DFT results

As measured, FeAl (Pm-3m) has an ordered moment of 0 μB (for Fe). When iron monoaluminide (space group Pm-3m) is calculated with HSEsol, the density of states within about 0.4 eV of the Fermi energy is 0.754 states/eV per atom, the near-E_F spin polarization is -83.36 % and the largest atomic spin magnetic moment is 0.991 μB.

We ran GGA-PBEsol on La substituting for Sc in ScZrRuCo (space group P4mm) (1 in 8) and found that its density of states within about 0.4 eV of the Fermi energy is 0.544 states/eV per atom, its total magnetic moment per cell is 0.000 μB and its largest atomic spin magnetic moment is 0.000 μB.

When the (010) surface of CdGa4Bi4S (space group R3m) (8.9 Å film) is calculated with r²SCAN, the mean nearest-neighbour distance is 2.625 Å, the separation of the film's two opposite outermost atomic planes is 7.452 Å and the shortest nearest-neighbor distance is 2.245 Å.

When the AlRu2Nb (110) surface (space group P4/mmm) (4.4 Å thick film) is calculated with LDA, the density of states within about 0.2 eV of the Fermi energy is 1.027 states/eV per atom.

We ran optB86b-vdW on the (10-10) surface of CrIr5 (space group P-62m) (16.2 Å film) (remark: doubtful: it includes the strain energy of another functional's geometry) and found that its surface energy is 3.72 J m-2.

When phosphorus at the tellurium position (site 4 of 8) in ZnHg7Te8 (space group Pm) (1 of 16 replaced) is calculated with PET-OMat-S (machine-learned potential), the substitution energy E_sub is 0.89 eV.

We ran GGA-PBEsol on the Ta2TiTe4 (110) surface (space group C2/m) (10.4 Å thick film) and found that its net magnetization is 0.10 μ_B/atom.

When the nickel disulfide (100) surface (space group Pnnm) (4.5 Å thick film) is calculated with r²SCAN, the mean nearest-neighbour distance is 2.082 Å, the separation of the film's two opposite outermost atomic planes is 3.831 Å and the shortest nearest-neighbor distance is 2.030 Å.

When VRbP2S7 (space group C2) is calculated with HSE06, the theoretical maximum bandgap in the neighbourhood of the Fermi energy is 2.338 eV, the theoretical highest occupied to lowest unoccupied eigenvalue gap is 2.338 eV and the largest atomic spin magnetic moment is 1.842 μB.

When Zr2Hf3SSe9 (space group Cm) is calculated with PET-OMat-S+D3(BJ) (machine-learned potential), the VRH shear modulus G is 28.31 GPa, the Young's modulus E in the Hill approximation is 68.70 GPa and the ν_H is 0.213.

When Mg2Pd2In3 (space group C2/m) is calculated with GGA-PBEsol, the density of states within about 0.2 eV of the Fermi energy is 0.277 states/eV per atom, the VRH shear modulus G is 31.23 GPa, the Young's modulus E in the Hill approximation is 82.73 GPa, the ν_H is 0.325, the longitudinal acoustic velocity (polycrystalline average) is 4.087 km/s and the transverse elastic wave velocity in the polycrystal is 2.083 km/s.

When the Pt2CoFe (100) surface (space group I4/mmm) (7.5 Å thick film) is calculated with EAM (force field), the surface energy is 2.63 J m-2.

When chromium at the zinc position in zinc gallate (space group I41/amd) (1 of 4 replaced) is calculated with HSE06, the total magnetic moment per cell is 4 μB and the largest atomic spin magnetic moment is 3.615 μB.

We ran r²SCAN on a neutral hydrogen vacancy (9-fold site) in gadolinium trihydride (space group P-3c1) (Gd-rich case, periodic cell with 24 atoms) (remark: doubtful: it includes the strain energy of another functional's geometry) and found that its ΔE_f is 0.02 eV.

We ran HSE06 on a (11-20)-oriented slab of V2TiC2 (approximately 7 Å thick, indexed in the unit cell of the ordered structure) and found that its vacuum work function is 3.50 eV.

We ran r²SCAN on the (100) surface of Hf6MoAl (space group I4/mmm) (9.0 Å film) and found that its mean nearest-neighbour distance is 2.834 Å, its separation of the film's two opposite outermost atomic planes is 7.003 Å and its shortest nearest-neighbor distance is 2.695 Å.

We ran rev-vdW-DF2 on a neutral In vacancy in InCoSb (space group F-43m) (24-atom cell) and found that its density of states within about 0.4 eV of the Fermi energy is 0.864 states/eV per atom.

When a neutral tantalum vacancy in PtTaS2Se2 (space group P3m1) (24-site supercell, all Δμ = 0 relative to the elemental phases) is calculated with vdW-DF3-opt2 (remark: doubtful: it includes the strain energy of another functional's geometry), the ΔE_f is 3.32 eV.

We ran LDA on O substituting for B in TiB (space group Pnma) (1 in 16) (remark: doubtful: it includes the strain energy of another functional's geometry) and found that its substitution energy E_sub is -2.00 eV.

We ran r²SCAN on the Al2Mo4WTa (11-20) surface (space group R-3m) (8.9 Å thick film) and found that its density of states within about 0.2 eV of the Fermi energy is 0.961 states/eV per atom.

We ran GGA-PBEsol on a neutral aluminum vacancy (site 1 of 3) in Al4Ga3InAs8 (space group C2) (32-site supercell, all Δμ = 0 relative to the elemental phases) and found that its ΔE_f is 3.53 eV.

We ran LDA on the zirconium titanate (100) surface (space group P-421m) (4.7 Å thick film) and found that its ionization potential (IP) is 8.02 eV.

We ran PBEsol+U on the (110) surface of BaCaZnAs2 (space group Cmc21) (16.7 Å film) (remark: doubtful: it includes the strain energy of another functional's geometry) and found that its surface energy is 0.91 J m-2.

We ran r²SCAN on zinc at the gallium position in Ga3Pd2Ca (space group P6/mmm) (1 of 18 replaced) and found that its density of states within about 0.4 eV of the Fermi energy is 0.409 states/eV per atom.